ordered InGa0.5Al0.5O3 (P-6m2), neutral In_Ga defect, 40-atom supercell, referenced to the pure elements; PET-OMat-S+D3(BJ) (machine-learned potential); E_f 1.32 eV
K2S (Fm-3m), (111) surface, 16.6 Å film; MACE-MPA-0 (machine-learned potential); surface energy σ 0.19 J/m²
CoFe2Ni (110) (P4/mmm), thickness t = 8.1 Å; DFT (r2SCAN) (remark: doubtful: it includes the strain energy of another functional's geometry); surface energy σ 2.01 J/m²
HfOS (001) (P213), thickness t = 11.3 Å; DFT (LDA); ionization potential 5.38 eV
Li2MnN2 (P-3m1), neutral V_Mn defect, 45-site supercell; DFT (r2SCAN); mean radial shift ⟨Δr⟩ of the defect's first neighbours (negative if inward) 0.154 Å; greatest distance moved by any host atom 0.254 Å
O5Ta2 (110) (Cmmm), thickness t = 7.3 Å; HSE06@PBE; computed minimum direct energy gap 5.415 eV [experiment: bulk O5Ta2 (Amm2): band gap 4.0 eV (powder, diffuse reflectance)]
ordered Hf0.5Ti0.5Se2, Zr_Hf defect in a sheet, 1-in-6 replacement; DFT-PBEsol; computed E_gap (HOMO-LUMO) 0.000 eV
CuPt (10-11) (R-3m), thickness t = 6.9 Å; DFT (r2SCAN); workfunction 5.29 eV
N2OSiTi (Cc); rSCAN; computed minimum direct energy gap 2.813 eV
Co7Ge6Hf4 (Im-3m), neutral Hf_Co defect (6-fold site), 34-atom supercell, referenced to the pure elements; DFT-PBEsol (remark: doubtful); E_f 1.52 eV
SrLa, (11-20) film, about 8 Å thick, with Ba for the outermost Sr; DFT-PBEsol; N(E) within ~0.2 eV of EF 1.865 states/eV per atom
CoFeNi (C2/m); DFT (LDA); V/N 10.0 Å3/atom
Cd3ZnTeSSe2 (Cm); MACE-MPA-0+D3(BJ) (machine-learned potential); bulk modulus K 50 GPa
Li2TaNbO6 (C2/m); DFT-PBEsol; formation energy from the elements -2.68 eV/atom
Ruddlesden-Popper MnO4Sr2 (001), thickness t = 18.8 Å; DFT-PBE (remark: not the ground state); max. atomic spin moment ms 2.635 μ_B
ordered Al0.25Ga0.75As (Pm-3m); DFT-PBE; N(E) within ~0.4 eV of EF 0.502 states/eV per atom
Mo2TaW2Y (Imm2); DFT-PBE; N(E) within ~0.4 eV of EF 0.552 states/eV per atom; mixing energy relative to YTaW4 and YTaMo4 in the F-43m structure 3.717 meV per atom
δ-H2Ti (110) (Fm-3m), thickness t = 4.6 Å; WC (remark: doubtful: it includes the strain energy of another functional's geometry); surface energy σ 1.81 J/m²
C3Ta2Zr (10-10) (P-3m1), thickness t = 8.3 Å; DFT-PBE (remark: doubtful: it includes the strain energy of another functional's geometry); surface energy σ 3.68 J/m²
C7Ge (P-43m), Si_Ge defect, 1-in-8 replacement; MACE-MPA-0 (machine-learned potential); energy of substitution -2.20 eV
Co2NiSi6 (I4/mmm); PET-MAD-S 1.6 (machine-learned potential); V/N 12.6 Å3/atom
Bi2O2Se (I4/mmm), neutral O_i defect, 25-atom supercell, referenced to the pure elements; SevenNet-0 (machine-learned potential); E_f -0.50 eV
Mg5O7Zn2 (C2/m), neutral V_O defect (next to 5 Mg and 1 Zn), 56-atom supercell, referenced to the pure elements; MACE-MPA-0 (machine-learned potential); E_f 6.53 eV
Ba2MoO6Ti (P4/mmm), neutral Ti_Ba defect, 30-site supercell; DFT (LDA); N(E) within ~0.4 eV of EF 0.394 states/eV per atom
AlO3Sc (001) (C2/m), thickness t = 12.8 Å; DFT-PBE; average nearest-neighbor distance 1.933 Å; height difference between the highest and lowest nuclei in the film 10.64 Å; shortest interatomic distance d_min 1.813 Å
MoN2Zr (P-6m2); DFT-PBEsol; a-axis length 2.940 Å; unit-cell parameter c 5.827 Å; theoretical density 8.193 g cm⁻³; average nearest-neighbor distance 2.192 Å; shortest interatomic distance d_min 2.145 Å
ordered Zr0.5Ti0.5Si (P21/m), neutral V_Si defect (next to 2 Si, 3 Ti and 4 Zr), 32-atom supercell, referenced to the pure elements; DFT (LDA) (remark: doubtful: it includes the strain energy of another functional's geometry); E_f 3.05 eV
Cl3K2Rb (110) (I4/mmm), thickness t = 12.7 Å; PBE+D3 (remark: doubtful: it includes the strain energy of another functional's geometry); surface energy σ 0.21 J/m²
AlBN2, atomically thin sheet; PBE+D3(BJ); electron affinity χ 1.96 eV
Al4InO12Y3 (R3); DFT-PBEsol; formation energy from the elements -3.00 eV/atom
ordered In0.5Ga0.5N (010) (R-3m), thickness t = 4.8 Å; MACE-MPA-0 (machine-learned potential); surface energy σ 1.39 J/m²
ordered Al0.25Ga0.75N (010) (Cm), thickness t = 6.4 Å; DFT-PBE; computed Eg 1.95 eV [experiment: Al0.25Ga0.75N (alloy, amorphous): optical gap 4.1 eV (film, from transmission cutoff near 300 nm, UV-visible transmission)]